Computed values

r2SCAN+D4 gives WTe2O7 (space group Pmn21) a mean atomic volume of 15.7 A^3/atom.

DFT-r2SCAN predicts that the niobium carbide Nb10C7 (space group #12) has a mean atomic volume of 13.0 A^3/atom.

PBE0 predicts that the samarium zirconium fluoride SmZrF7 (space group #4) has a mean atomic volume of 16.4 A^3/atom. In experiments on it, the volume is 15.87 Å³/atom (diffraction).

DFT-r2SCAN predicts that the scandium vanadium hydride ScV2H7 (space group #109) has a mean atomic volume of 6.6 A^3/atom.

r2SCAN+U+rVV10 gives Co1 H3 O3 (space group #8) a mean atomic volume of 7.1 A^3/atom.

DFT-r2SCAN gives Al3 P1 Se3 (space group #7) a mean atomic volume of 23.6 A^3/atom.

r2SCAN+U gives SrMn2O3 (space group Immm) a mean atomic volume of 13.1 A^3/atom.

r2SCAN+U predicts that the manganese tantalum oxide Mn4Ta2O9 (space group #165) has a mean atomic volume of 11.7 A^3/atom.